elemental silver (space group Fm-3m), +2% [110] uniaxial strain, lateral dimensions fixed | HSE06 hybrid DFT | calculated bandgap: 0.0 eV [experimental value: unstrained Ag (Fm-3m): band gap = 0 eV (a metal, no gap)]
Ca2FeO3 (space group Immm) | HSE06 hybrid DFT (remark: doubtful) | calculated bandgap: 1.7 eV
Cu2Ag2Zn (space group I4/mmm), in the Pd2Ag2Zn lattice | HSE06 hybrid DFT | calculated bandgap: 0.0 eV
Zn2SeS (space group P-4m2), 1:1 superlattice | HSE06 hybrid DFT | calculated bandgap: 2.8 eV
RaGa2H6 (space group R3m) | HSE06 hybrid DFT | calculated bandgap: 3.5 eV
hexagonal Mn3Ge (space group P63/mmc) | HSE06 hybrid DFT | calculated bandgap: 0.0 eV [experimental value: Mn3Ge (phase not stated): band gap = 0 eV (a metal, no gap)]
Heusler TaNi2Al, +1% equibiaxial strain in (001) | HSE06 hybrid DFT | calculated bandgap: 0.0 eV [experimental value: unstrained TaNi2Al (Heusler, Fm-3m): band gap = 0 eV (a metal, no gap)]
Sc2AlN3 (space group I4/mmm), -1% equibiaxial strain in (001) | TM | calculated bandgap: 0.3 eV
Ba2LaTaSe6 (space group R-3) | r²SCAN+D3(BJ) | calculated bandgap: 1.0 eV
Li2AgAsS4 (space group I-42m), +4.5% equibiaxial strain in (100) | DFT (PBEsol) | calculated bandgap: 1.3 eV
WRu2Cu (space group Fm-3m) | r2SCAN meta-GGA | calculated bandgap: 0.0 eV
FrYSe2 (space group R-3m), uniaxially strained by -0.8% along [11-20] | mBEEF | calculated bandgap: 2.5 eV
Cu3NbSe2Te2 (space group Cmm2) | HSE06 hybrid DFT | calculated bandgap: 1.7 eV
La2Al2O2Se3S (space group Pmc21), in the La2Ga2O2Se3S lattice | HSE06 hybrid DFT | calculated bandgap: 2.5 eV
AgBiOSe (space group P4/nmm) | r²SCANh | calculated bandgap: 1.2 eV [experimental value: band gap = 0.95 eV (powder, diffuse reflectance)]
CuAuSn (space group P42/mmc) | HSE06 hybrid DFT | calculated bandgap: 0.0 eV
CsAuS (space group Cmcm) | r2SCAN meta-GGA | calculated bandgap: 2.2 eV
Ba4Ca3ScSb4 (space group I-42m) | r2SCAN meta-GGA | calculated bandgap: 0.0 eV
Sc3Pt2Al (space group Immm) | optB88-vdW | calculated bandgap: 0.0 eV
Ru5Ge (space group P2/m), +2% [010] uniaxial strain, lateral dimensions fixed | SOGGA | calculated bandgap: 0.0 eV
Cs4Sn3PbSb4 (space group P3m1), -1.6% equibiaxial strain in (10-10) | evGW@r²SCAN | calculated bandgap: 0.3 eV
In2GaAlN4 (space group P3m1) | DFT (PBEsol) | calculated bandgap: 0.5 eV
NaH2N (space group Pmmn) | HSE06 hybrid DFT | calculated bandgap: 3.5 eV
Pd2B (space group C2/m), in the Ni2B lattice | r²SCAN-L | calculated bandgap: 0.0 eV
TiRhAs (space group F-43m) | GW (G₀W₀@HSE06) | calculated bandgap: 1.4 eV
K2NiF4-type Rb2MgF4, uniaxially strained by +3% along [100] | HSE06 hybrid DFT | calculated bandgap: 8.4 eV
LaTi2Ir2 (space group Fmmm) | DFT (PBEsol) | calculated bandgap: 0.0 eV
TlPF6 (space group R-3m), -0.8% biaxial strain in the (0001) plane | HSE06 hybrid DFT | calculated bandgap: 7.3 eV
K2Li3I5 (space group C2/m) | HSE06 hybrid DFT | calculated bandgap: 4.9 eV
AlB4N5 (space group I-4m2) | HSE06 hybrid DFT | calculated bandgap: 4.6 eV
Ti2Cu3Ag (space group P-6m2) | HISS | calculated bandgap: 0.0 eV
ZrRuFeSn (space group F-43m), +2.4% [110] uniaxial strain, lateral dimensions fixed | HSE06 hybrid DFT | calculated bandgap: 1.1 eV